Simulation summary

formula	symmetry	case	functional	remark	result	experiment
PbAl7	R-3m	-	DFT (LDA)	-	cell volume per atom 18.2 A^3/atom	-
ordered W$_{0.5}$Mo$_{0.5}$Te$_{2}$	Cm	-	HSE06@PBE	-	theoretical energy band gap 1.21 eV	-
Pd4Au3Ag2Sn3	P-3m1	-	MS2	-	theoretical energy band gap 0.00 eV	-
Li2ZrTeO6	R3	-	revTPSS	-	hole effective mass m$_{h}$* harmonically averaged over directions 2.576 m_0	-
HgCd$_{5}$Se$_{3}$Te$_{3}$	Cm	uniaxially strained by +0.5% along [100]	DFT-PBEsol	-	cell volume per atom 31.3 A^3/atom	-
Ti4NbN5	C2/m	+2% biaxial strain in the (010) plane	LAK	-	density of states within about 0.2 eV of the Fermi energy 0.430 states/eV per atom	-
chalcopyrite MgSiSb$_{2}$	-	-	DFT-PBEsol	-	ρ 4.094 g/cm³; mean nearest-neighbor separation 2.642 Å; lattice parameter along the a axis 6.389 Å; c lattice constant 11.76 Å; ⟨d⟩ from the Sb site to its 4 NNs 2.700 Å	-
AlGa$_{2}$In$_{3}$P$_{6}$	P3m1	under biaxial strain of +2.4% in the (0001) plane, other dimensions fixed	PET-MAD-S 1.6+D3(BJ) (machine-learned potential)	-	energy difference ΔE with respect to the unstrained lattice 13.61 meV/atom; average in-plane stress (tensile positive) 3.839 GPa	-
Al$_{7}$Ni$_{2}$Nb$_{3}$	Fmmm	-	DFT-PBEsol	-	lattice parameter along the a axis 5.395 Å; lattice constant b 8.206 Å; c lattice constant 16.22 Å; ρ 5.411 g/cm³; mean nearest-neighbor separation 2.657 Å	-
NiZrSi$_{4}$	R$\bar{3}$m	-	DFT-PBE	-	density of states within about 0.2 eV of the Fermi energy 0.273 states/eV per atom	-
BiMn$_{2}$Hf$_{5}$	I4/mcm	-	DFT-PBE	-	lattice parameter along the a axis 6.910 Å; c lattice constant 13.69 Å	-
HgZnSSe	R3m	-	MACE-MPA-0 (machine-learned potential)	-	cell volume per atom 25.3 A^3/atom	-
ScSb$_{3}$Se$_{3}$Te$_{3}$	R3m	-	rev-vdW-DF2	doubtful: it includes the strain energy of another functional's geometry	formation energy from the elements -0.51 eV per atom	-
rock-salt MgO	-	uniaxially strained by -0.8% along [111]	DFT (LDA)	-	ε$_{s}$ 9.2	unstrained MgO (Fm-3m): static permittivity 9.65 (298 K, dielectric measurement)
Nb$_{2}$PdS$_{3}$Se$_{3}$	-	2D sheet, strained +2.4% along both in-plane axes	DFT-r2SCAN	doubtful	electron work function 5.56 eV	-
β-CuBr	P6$_{3}$mc	-	GFN1-xTB (tight binding)	-	cell volume per atom 24.5 A^3/atom	volume 23.77 Å³/atom (diffraction)